DFT results

r2SCAN meta-GGA predicts that orthorhombic Sc₂TeSe₂ in Immm, no. 71 has a lattice thermal conductivity along a at 300 K by the Boltzmann equation in r2SCAN of 7.20 W/(m K), a lattice thermal conductivity along b at 300 K by the Boltzmann equation in r2SCAN of 6.67 W/(m K), a lattice thermal conductivity along c at 300 K by the Boltzmann equation in r2SCAN of 4.44 W/(m K), a free path beyond which half of the heat is carried at 300 K by the Boltzmann equation in r2SCAN of 31.4 nm, a mean lattice thermal conductivity with one isotope of each element at 300 K by the Boltzmann equation in r2SCAN of 6.19 W/(m K) and a share of the heat-carrying phonons' scattering that is by four-phonon collisions at 300 K by the Boltzmann equation in r2SCAN of 15.2 %.

r²SCAN+rVV10 predicts that orthorhombic Li₂Tl₂GeTe₄ in C222, no. 21 has a density of 5.85 g/cm³, an energy above competing phases of 64 meV/atom and a cohesive energy of 2.94 eV/atom.

r2SCAN meta-GGA predicts that hexagonal Ca₃Ag₃SiP₂ in P6̄2m, no. 189 has a density of 4.92 g/cm³, an energy above competing phases of 22 meV/atom, a cohesive energy of 3.66 eV/atom and a states at Fermi level of 0.23 per eV per atom.

Boltzmann equation in r²SCAN, with Pd's mass set to 24.3 gives rhombohedral MgPdF₆ in R3̄, no. 148 (temperature: 300, mass of: Pd, mass: 24.3) a mean lattice thermal conductivity at 300 K by the Boltzmann equation in r2SCAN, with one element's mass changed of 9.41 W/(m K), a lattice thermal conductivity in its best direction at 300 K by the Boltzmann equation in r2SCAN, with one element's mass changed of 12.02 W/(m K), a lattice thermal conductivity in its worst direction at 300 K by the Boltzmann equation in r2SCAN, with one element's mass changed of 8.10 W/(m K), a ratio of the best direction's lattice thermal conductivity to the worst's at 300 K by the Boltzmann equation in r2SCAN, with one element's mass changed of 1.48, a mean lattice thermal conductivity with one isotope of each element at 300 K by the Boltzmann equation in r2SCAN, with one element's mass changed of 9.45 W/(m K) and a mean width of the phonons, as a share of their frequency, at 300 K by the Boltzmann equation in r2SCAN, with one element's mass changed of 1.83 %.

AMSET without the carriers' screening of phonons (r²SCAN's bands fitted to HSE06's, with spin-orbit coupling) gives Zn2SnGeP4 in I-4 a mobility of holes at 600 K by AMSET of 88 cm²/(V s), a peak power factor with holes at 600 K by AMSET of 56.7 μW/(cm K²), a Seebeck coefficient with 10¹⁹ holes per cm³ at 600 K by AMSET of 430 μV/K, a peak figure of merit with holes at 600 K for an assumed lattice of 1.38, a mobility of holes at 600 K by AMSET along the second-best axis of 85 cm²/(V s) and a rate at which polar phonons scatter holes in the pure crystal at 600 K of 35.4 per ps.

r2SCAN meta-GGA predicts that Hf4CdC3 in P63/mmc has a root-mean-square Fermi velocity of 6.14 10⁵ m/s, a plasma frequency along a of 4.14 eV, a plasma frequency along b of 4.14 eV and a plasma frequency along c of 1.77 eV.

Boltzmann equation in the hybrid HSE06 gives orthorhombic ZrSnO₄ in Cmmm, no. 65 (temperature: 300) a mean lattice thermal conductivity at 300 K by the Boltzmann equation in HSE06 of 30.45 W/(m K), a lattice thermal conductivity in its worst direction at 300 K by the Boltzmann equation in HSE06 of 24.85 W/(m K), a ratio of the best direction's lattice thermal conductivity to the worst's at 300 K by the Boltzmann equation in HSE06 of 1.62, a mean width of the phonons, as a share of their frequency, at 300 K by the Boltzmann equation in HSE06 of 1.26 % and a share of the lattice thermal conductivity that is tunnelling between modes at 300 K by the Boltzmann equation in HSE06 of 0.99 %.

r²SCAN+U gives tetragonal NiSb₂O₄ in P4₂/mbc, no. 135 a free path beyond which half of the heat is carried at 300 K by the Boltzmann equation in r2SCAN+U of 21.8 nm, a share of the heat-carrying phonons' scattering that is by four-phonon collisions at 300 K by the Boltzmann equation in r2SCAN+U of 21.1 % and a rise in the lattice thermal conductivity in r2SCAN+U at 300 K with one isotope of each element of 1.11 %.

Boltzmann equation in r²SCAN gives CuAu-ordered CuGaS₂ a share of the lattice thermal conductivity that is tunnelling between modes at 300 K by the Boltzmann equation in r2SCAN of 0.67 %, a ratio of the best direction's lattice thermal conductivity to the worst's at 300 K by the Boltzmann equation in r2SCAN of 1.24, a lattice thermal conductivity in its worst direction at 300 K by the Boltzmann equation in r2SCAN of 10.78 W/(m K), a mean width of the phonons, as a share of their frequency, at 300 K by the Boltzmann equation in r2SCAN of 2.12 % and a mean lattice thermal conductivity at 300 K by the Boltzmann equation in r2SCAN of 12.47 W/(m K). Measurements on CuGaS2 (I-42d) find a thermal conductivity of 9.3 W/(m K) (295 K).

strained cells' stresses (r²SCAN+rVV10) gives monoclinic TlIn₅S₆ in P2₁/m, no. 11 a longitudinal modulus, as AMSET was given it of 68 GPa.

r²SCAN+U predicts that triclinic MgCd₂(PO₄)₂ in P1̄, no. 2 has a formation energy of -2.38 eV/atom.

r²SCAN with the coupling to phonons predicts that SmAgIn2 in I4/mmm has a Sommerfeld coefficient γ in r2SCAN, with any correction for spin-orbit coupling of 3.97 mJ/(mol K²).

PBEsol+DMFT at 600 K with no U on the anions, paramagnetic, at long wavelengths predicts that triclinic BiMnO(AsO₄) in P1̄, no. 2 has a long-wave refractive index by DMFT of 2.169.

r2SCAN meta-GGA predicts that tetragonal LiNpSb₂ in P4/nmm, no. 129 has a volume of 25.4 Å³/atom.

r2SCAN meta-GGA predicts that the (131) face of monoclinic Y₆C₂O₂N in C2/m, no. 12 has a work function of 2.35 eV.

G₀W₀@r²SCAN (with r²SCAN's spin-orbit coupling added) predicts that orthorhombic La₃NS₃ in Pnma, no. 62 has a calculated least direct gap by G0W0 with spin-orbit coupling of 2.40 eV and a calculated excess of the least direct gap over the band gap by G0W0 with spin-orbit coupling of 0.06 eV.

r2SCAN meta-GGA gives the (201̄) face of m-Nb₁₂O₂₉ a surface energy of 0.79 J/m2.

r2SCAN meta-GGA predicts that LiTa3O8 in P21/c has a density of 8.20 g/cm³, an energy above competing phases of -11 meV/atom and a cohesive energy of 7.06 eV/atom.

r2SCAN meta-GGA gives hexagonal Nb₃C in P6₃22, no. 182 a density of 7.82 g/cm³, an energy above competing phases of 123 meV/atom, a cohesive energy of 7.05 eV/atom and a states at Fermi level of 0.59 per eV per atom.

HSE06 hybrid DFT gives orthorhombic Sr₅Sn₂As₆ in Pbam, no. 55 a calculated least direct gap of 0.72 eV.

r2SCAN meta-GGA gives orthorhombic Ti₃Sn a formation energy of -0.34 eV/atom.

r²SCAN+rVV10 gives orthorhombic Sc₂NiAs in Amm2, no. 38 a bulk modulus of 113 GPa.

r²SCAN+U gives the (011̄2) face of rhombohedral FeAlO₃ in R3̄, no. 148 a surface energy of 1.54 J/m2.

r2SCAN meta-GGA predicts that NaAg2GaF6 in P21/c has a bulk modulus of 65 GPa.